DFT results

the monoclinic CoPtGeSi (100) surface [P21] (4.8-Å-thick slab) was studied in PBEsol (remark: doubtful: it includes the strain energy of another functional's geometry), where its surface energy γ equals 0.99 J m⁻².
Within PBE, a two-dimensional structure of hafnium zirconium sulfide HfZrS4 is found to have a valence band maximum below the vacuum level of 6.35 eV.
monoclinic Sn2Pt2S3Se3Te2 [Pm] was studied in PBEsol, where its average distance from Pt to its 6 nearest neighbors equals 2.524 Å and its average distance from Sn to its 6 nearest neighbors equals 2.713 Å.
Within PBEsol, the trigonal intermetallic AuCdSn2 (10-10) surface [P-3m1] (11.7-Å-thick slab) is found to have a density of states within about 0.2 eV of the Fermi energy of 0.386 states/eV per atom.
A N_O center (2-fold site) in trigonal Li2PbMgP2O8 [P-3] (N doping level: 4.17%) was studied in HSE06@PBE, where its calculated widest band gap in the vicinity of the Fermi level equals 2.843 eV, its calculated occupied-unoccupied gap equals 2.212 eV, its M_tot per cell equals 1 μ_B and its maximum site-projected spin moment equals 0.273 μ_B.
orthorhombic VW2CN2 [Amm2] was studied in PBEsol, where its density of states within about 0.2 eV of the Fermi energy equals 0.341 states/eV per atom.
Within PBEsol, a Cu_i^× center in hexagonal Na3Cl2Br [P-6m2] (24-atom supercell, referenced to the pure elements) is found to have a defect formation enthalpy ΔH_f of 3.83 eV.
Within PBE, the cubic AlP (110) surface (3.9-Å-thick slab) is found to have a valence band maximum below the vacuum level of 6.06 eV.
the hexagonal intermetallic HfNi3 (0001) surface [P63/mmc] (10.7-Å-thick slab) was studied in r²SCAN (remark: doubtful), where its density of states within about 0.2 eV of the Fermi energy equals 0.471 states/eV per atom.
Ca substituting for Ba in BaPt2S3 [P41212] (1 in 4) was studied in PBE, where its substitutional energy equals 0.82 eV.
Within PBE+D3(BJ), triclinic Sb4SeS2Te3 [P1] is found to have an atomic volume of 28.3 A^3/atom.
Within PBE+rVV10L, body-centered cubic K is found to have a density of states within about 0.4 eV of the Fermi energy of 0.764 states/eV per atom, an intraband plasma frequency ω_p (isotropic average) of 4.286 eV and an orientationally averaged ρλ figure of merit of 21.29 10⁻¹⁶ Ω m². Experimentally, it has a plasma energy of 3.9 eV.
the hexagonal manganese selenide MnSe (10-10) surface [P63/mmc] (9.8-Å-thick slab) was studied in PBEsol (remark: not the ground state), where its mean nearest-neighbour (NN) spacing equals 2.580 Å, its film thickness measured between the outermost atomic centers equals 8.768 Å and its minimum interatomic distance equals 2.572 Å.
Within optB88-vdW, a V_O^× center in tetragonal zinc iron oxide ZnFe2O4 [I41/amd] (28-atom supercell, referenced to the pure elements) is found to have a defect formation enthalpy ΔH_f of 3.77 eV.
Within PBE, matlockite-type BaFCl [P4/nmm] is found to have an atomic volume of 23.5 A^3/atom. Experimentally, it has a volume of 23.56 Å³/atom (diffraction).
Within PBE+D3(BJ), a two-dimensional structure of monoclinic titanium tin sulfide TiSnS4 [P2/m] (2 monolayers) is found to have a mean nearest-neighbour (NN) spacing of 2.464 Å, a vertical height h between the lowest and highest atoms of 8.588 Å and an average spacing between adjacent layers of 5.663 Å.